Computed values

HSE12s gives SnRu2Er (space group I4/mmm) a V/N of 17.3 Å3/atom.

r²SCAN gives NiCuSbS3 (space group P212121) a V/N of 18.7 Å3/atom.

PBEsol predicts that RuPdFe2Nb12 (space group Fm-3) has a V/N of 16.3 Å3/atom.

r²SCAN predicts that Ag2SbTe2Se (space group Cmc21) has a V/N of 30.7 Å3/atom.

r²SCAN gives CdNaRbO2 (space group C2/c) a V/N of 18.1 Å3/atom.

PBEsol gives MoW3Nb (space group Fmm2) a V/N of 15.9 Å3/atom.

HSE06 gives AlCu2BS4 (space group C2) a V/N of 16.3 Å3/atom.

r²SCAN predicts that Ni4Y3LaO10 (space group Pm) has a V/N of 11.8 Å3/atom.

r²SCAN predicts that YSrSb (space group I4/mmm) has a V/N of 33.6 Å3/atom.

PET-OMAD-S (machine-learned potential) gives CuRhMg5 (space group C2/m) a V/N of 18.7 Å3/atom.

PBEsol gives Pb8Au3AgCa4 (space group I-42m) a V/N of 25.6 Å3/atom.

r²SCAN predicts that BaSeAsPO8 (space group Cm) has a V/N of 14.4 Å3/atom.

r²SCAN gives Cd3PbSe4 (space group Cm) a V/N of 29.4 Å3/atom.

PBEsol predicts that AgLaCaTe3 (space group P21/m) has a V/N of 30.2 Å3/atom.

HSE06 gives HgMgTe2 (space group P3m1) a V/N of 34.6 Å3/atom.

r²SCAN gives MoTaHf2Si2 (space group Pmc21) a V/N of 16.9 Å3/atom.

PBEsol gives rock-salt ScN (space group Fm-3m) a V/N of 11.2 Å3/atom. In experiments on it, the volume is 11.46 Å³/atom (diffraction).

MS2 predicts that Al3GaAs2P2 (space group Pm) has a V/N of 21.6 Å3/atom.

PBEsol predicts that CuNiZr2 (space group P21/m) has a V/N of 16.6 Å3/atom.

PBEsol+D3(BJ) predicts that In2AlB3P3Sb3 (space group P31m) has a V/N of 20.0 Å3/atom.

PBEsol predicts that Rh3W (space group P63/mmc) has a V/N of 13.9 Å3/atom. Measurements on it find a volume of 14.00 Å³/atom (diffraction).

rev-vdW-DF2 gives As3Se2 (space group C2/m) a V/N of 22.2 Å3/atom.

r²SCAN gives PtSrO3 (space group Cmcm) a V/N of 12.5 Å3/atom.

PET-OMat-S (machine-learned potential) gives MnBiS2Br (space group C2/m) (remark: not the ground state) a V/N of 24.0 Å3/atom.